Computed values

crystal & space group & case & method & remark & result & measured \\
\hline
Sc$_{6}$MgCdC$_{2}$ & Fm$\bar{3}$m & In at the Mg position, substitution level 1/4 & PET-OMAD-S (machine-learned potential) & - & substitutional energy -1.8 eV & - \\
BP (boron monophosphide) & P6$_{3}$/mmc & 2D sheet, 5 ML & DFT-r2SCAN & - & EA 5.2 eV & - \\
TaWCN & Cm & - & DFT-PBEsol & doubtful: it includes the strain energy of another functional's geometry & mixing enthalpy with respect to Pmm2 TaWN$_{2}$ and Pmm2 TaWC$_{2}$ -178.9 meV per atom & - \\
InBP$_{2}$ & P3m1 & (11$\bar{2}$0) surface plane, 7.2 Å thin film & DFT-PBEsol & - & EA 4.3 eV & - \\
FeSe (ferrous selenide) & P6$_{3}$mc & (10$\bar{1}$0) surface plane, 13.5 Å thin film & DFT (LDA) & not the ground state & net magnetization 1.2 μB per atom & - \\
Pd$_{3}$CuSn$_{4}$ & P$\bar{3}$m1 & (10$\bar{1}$0) surface plane, 10.7 Å thin film & DFT-PBE & - & average DOS within approximately ±0.2 eV of the Fermi level 0.407 states/eV per atom & - \\
RhCoPtAl$_{3}$ & P4mm & neutral Pt on the Co site, cell size N$_{atoms}$ = 24 & DFT-PBE & - & average DOS within approximately ±0.4 eV of the Fermi level 0.428 states/eV per atom; spin polarisation near the Fermi level 3.15 %; cell spin magnetic moment 3.044 μ_B; maximum spin magnetic moment on a single atom 0.892 μ_B & - \\
SnGe$_{4}$Si$_{7}$ & P1 & neutral Sn on the Si site (site 1 of 7), 24-site supercell, all Δμ = 0 relative to the elemental phases & DFT-PBEsol & doubtful: it includes the strain energy of another functional's geometry & E$_{f}$ 0.4 eV & - \\
NaYS$_{2}$ (sodium yttrium sulfide) & R$\bar{3}$m & - & DFT (LDA) & - & cell volume per atom 21 Å³ per atom & volume = 22.49 Å³/atom (302 K, diffraction) \\
Zn2SSe & R3m & (11-20) surface, 3.9 Å film & RPBE & - & EA 2.9 eV & - \\
β-Si3N4 & P63/m & (0001) surface, 5.9 Å film & DFT-PBEsol & - & EA 4.0 eV & Si3N4 (amorphous): electron affinity = 2.1 eV \\
L10 NiCu & P4/mmm & - & DFT-PBEsol & - & length of lattice vector a 2.468 Å; cell length c 3.544 Å; density ρ 9.403 g/cm³; mean nearest-neighbour (NN) spacing 2.468 Å; smallest interatomic separation 2.468 Å & - \\